First-principles data

A (100)-oriented surface of monoclinic Al₄CoNi₂ (space group C2/m) (13.1 Å slab) was studied in DFT (PBEsol) (remark: doubtful: the k-mesh, or the interpolation on it, may be too coarse), where its E_vac − E_F equals 4.30 eV.

Within SOGGA, cubic Ba₂MnO₆U (space group Fm3̄m) is found to have a net spin moment of 0.50 μ_B/atom.

A (100)-oriented surface of monoclinic Al₃Ga₈ (space group C2/m) (12.8 Å slab) was studied in r2SCAN meta-GGA, where its film thickness t from the outermost nuclear positions equals 12.20 Å.

A neutral Sr vacancy in SrMg6Ga2 (space group P4/mmm) (36-atom cell) was studied in r2SCAN+D4, where its D(E) averaged from about 0.4 eV below to about 0.4 eV above E_F equals 0.405 states/eV per atom.

The (11-20) surface of FePt3Ni3 (space group R3m) (6.6 Å film) was studied in r2SCAN meta-GGA, where its surface energy equals 2.13 J m⁻².

Within vdW-DF2, Ag7Al3 (space group P-1) is found to have a D(E) averaged from about 0.4 eV below to about 0.4 eV above E_F of 0.272 states/eV per atom.

A (101)-oriented surface of tetragonal Al₂CuSe₄ (space group I4̄2m) (9.5 Å slab) was studied in optB86b-vdW, where its E_vac − E_F equals 5.88 eV.

A (0001)-oriented surface of hexagonal Rh₃Ta (space group P6₃/mmc) (4.4 Å slab) was studied in r2SCAN meta-GGA, where its mean nearest-neighbour distance equals 2.523 Å, its film thickness t from the outermost nuclear positions equals 2.162 Å and its shortest nearest-neighbor distance equals 2.523 Å.

A neutral O vacancy (next to 3 Mg and 1 Zn) in MgZnO2 (space group P-421m) (32-atom cell) was studied in B3LYP, where its calculated largest eigenvalue gap in the neighborhood of the Fermi level equals 2.543 eV and its calculated gap between the highest occupied and lowest unoccupied levels equals 2.543 eV. Experiment gives Mg0.5Zn0.5O (alloy) a band gap of 4.5 eV (film).

Within rev-vdW-DF2, a 2D slab of orthorhombic GeSbTe (space group Pnna) (N = 2 layers) is found to have an electron affinity (EA) of 4.25 eV.

A (101̄1)-oriented surface of Fe₆Nb₇ mu phase (8.4 Å slab) was studied in r2SCAN+rVV10, where its D(E) averaged from about 0.2 eV below to about 0.2 eV above E_F equals 0.945 states/eV per atom, its spin polarization near E_F equals -6.84 % and its maximum local spin moment equals 3.073 μB.

Within PET-OMat-S (machine-learned potential), tetragonal Co₄FeNi₄ (space group I4/mmm) (remark: without LO-TO splitting) is found to have a highest phonon wavenumber at q = 0 (without LO–TO splitting) of 268 cm⁻¹.

Within DD-RSH-CAM+SOC, hexagonal ordered Ba₀.₅Ca₀.₅S (space group P6₃/mmc) is found to have a calculated largest eigenvalue gap in the neighborhood of the Fermi level of 3.677 eV and a calculated gap between the highest occupied and lowest unoccupied levels of 3.677 eV.

A (001)-oriented surface of orthorhombic CdPb₂S₃ (space group Immm) (12.1 Å slab) was studied in HSE06 hybrid DFT, where its calculated lowest direct bandgap equals 2.005 eV.

A neutral La-on-Y antisite in La2YLuO6 (space group P21/c) (40-atom cell, from the pure elements) was studied in r2SCAN meta-GGA, where its energy of formation equals 1.30 eV.

Within r2SCAN meta-GGA, a neutral Nb-on-Fe antisite in NbFeCo4 (space group F-43m) (24-atom cell) is found to have a D(E) averaged from about 0.4 eV below to about 0.4 eV above E_F of 1.100 states/eV per atom, a spin polarization near E_F of -37.64 %, a total spin magnetic moment of the cell of 29.62 μB and a maximum local spin moment of 2.842 μB.

Na substituting for Cd in zinc-blende CdS (space group F-43m) (1 in 16) was studied in HSE06 hybrid DFT, where its calculated largest eigenvalue gap in the neighborhood of the Fermi level equals 2.215 eV and its calculated gap between the highest occupied and lowest unoccupied levels equals 0.000 eV. Experiment gives undoped CdS (zincblende, F-43m) a band gap of 2.4 eV (300 K, direct).

A neutral O vacancy (site 3 of 4) in Ti3GeO8 (space group P2) (24-atom cell, from the pure elements) was studied in DFT (PBEsol), where its energy of formation equals 3.85 eV.

Within TM, hexagonal CaPd₆Y (space group P6̄m2) is found to have a D(E) averaged from about 0.4 eV below to about 0.4 eV above E_F of 0.749 states/eV per atom.

Within LDA+U, a (001)-oriented surface of monoclinic F₄LiMn (space group P2₁/c) (13.1 Å slab) (remark: doubtful: it includes the strain energy of another functional's geometry) is found to have a surface energy of 0.61 J m⁻².

Within HISS, rhombohedral AgCl₆LiMnPb (space group R3) is found to have a compression modulus of 30 GPa.

Within r2SCAN meta-GGA, a (010)-oriented surface of monoclinic Ag₂HgS₃SnTe (space group Cm) (12.3 Å slab) is found to have an ionization potential of 6.05 eV.

Within DFT-LDA, a 2D slab of hexagonal ordered InSe₀.₅S₀.₅ (space group P6₃mc) (N = 2 layers) is found to have a conduction-band effective mass of 0.18 m0.

SrLaAgTe3 (space group P21/m) was studied in DFT (PBEsol), where its volume equals 32.3 Å3/atom.

Within PET-OMat-S (machine-learned potential), monoclinic CdSb₅Si₂Ti₄ (space group Cm) (well-separated dopants) is found to have a defect pairing energy (negative when pairing is favourable) of -0.092 eV.

Within MACE-MPA-0 (machine-learned potential), a (001)-oriented surface of tetragonal lanthanum vanadate (space group I4₁/a) (5.9 Å slab) is found to have a surface energy of 0.66 J m⁻².

A (100)-oriented surface of monoclinic Al₂As₆Ga₃In (space group C2) (12.1 Å slab) was studied in HSE06 hybrid DFT, where its mean nearest-neighbour distance equals 2.458 Å, its film thickness t from the outermost nuclear positions equals 10.92 Å and its shortest nearest-neighbor distance equals 2.425 Å.

RaHfO3 (space group Pm-3m) was studied in r2SCAN meta-GGA, where its length of lattice vector a equals 4.205 Å.

Within HSE06 hybrid DFT, the Zn_Al defect (site 1 of 2) in trigonal Al₃O₂Sc₉ (space group P3̄m1) (substituted fraction x = 1/6) is found to have a D(E) averaged from about 0.4 eV below to about 0.4 eV above E_F of 0.720 states/eV per atom.

Within PBEsol+DMFT, a (110)-oriented surface of tetragonal IrRu₂Si₃ (space group P4/mmm) (4.2 Å slab) is found to have a largest local d moment surviving at long times in the paramagnet of 0.112 μB, a maximum equal-time d-shell moment of 1.446 μB and a ratio of the quasiparticle effective mass to the band mass of 1.129.

orthorhombic CdO₂Rb₂ (space group Pbcn) was studied in r2SCAN meta-GGA, where its length of lattice vector a equals 10.61 Å, its unit cell dimension b equals 6.394 Å, its lattice constant c equals 6.294 Å, its mass per unit volume equals 4.906 g cm⁻³, its mean nearest-neighbour distance equals 2.434 Å and its shortest nearest-neighbor distance equals 2.202 Å. In the lab, CdO2Rb2 (Pbcn) shows a = 10.45 Å (X-ray diffraction, on the paper's own axes).

Within HSE06 hybrid DFT, monoclinic Pb₄SSnTe₄ (space group Cm) (remark: doubtful: it includes the strain energy of another functional's geometry) is found to have a formation energy per atom of -0.42 eV atom⁻¹.